Task: estimate the r2SCAN+rVV10 result for tetragonal TaMoW₃ (#107).
Answer: average volume per atom 16.1 Å3/atom

Task: estimate the SCAN+rVV10 result for orthorhombic TaPd₂ (#71) (under biaxial strain of -1.5% in the (100) plane).
Answer: average volume per atom 15.1 Å3/atom
Experiment gives unstrained TaPd2 (Immm) a volume of 15.36 Å³/atom (diffraction).